DFT results

At the PBEsol level, Ag2HgSiTe4 [I-42m] shows an elastic stiffness coefficient c44 of 21.20 GPa, an isotropic Poisson ratio (VRH) of 0.363, a speed of sound (longitudinal, polycrystalline) of 3.234 km/s, a transverse sound velocity v_t of the polycrystalline aggregate of 1.499 km/s and a θ_D from the mean sound velocity of 160.8 K.

At the LDA level, Cr [Im-3m] shows an atomic volume of 10.8 Å³ per atom. As measured, Cr (Im-3m) has a volume of 11.99 Å³/atom (diffraction).

According to PBEsol, Al2Re [P-3m1] has an E_f of -0.12 eV/atom.

According to PBEsol+D3(BJ), B1 InSe has an average DOS within approximately ±0.2 eV of the Fermi level of 0.456 states/eV per atom, a Fermi velocity averaged over the Fermi surface of 9.230 10⁵ m/s and an energy relative to the P63/mmc phase of -14.54 meV per atom.